When S substituting for P in MgPPt5 (P4/mmm) (on 1 of 4 sublattice sites) is calculated with r²SCAN, the cell length a is 3.916 angstrom, the lattice constant c is 6.957 angstrom, the doped-site bond distance d_avg, averaged over the 8 nearest neighbours is 2.457 angstrom and the volumetric strain based on volume per atom is 0.307 %.
We ran HSE on LiLa2O3H (Immm) and found that its cell length a is 3.557 angstrom, its unit cell dimension b is 3.757 angstrom, its lattice constant c is 12.86 angstrom, its theoretical density is 6.447 g/cc, its average nearest-neighbor distance is 2.113 angstrom and its shortest nearest-neighbor distance is 1.779 angstrom. In the lab, it shows a = 3.572, b = 3.764, c = 12.979 Å (on the paper's own axes) and a density of 6.4 g/cm³ (orthorhombic, approximate value).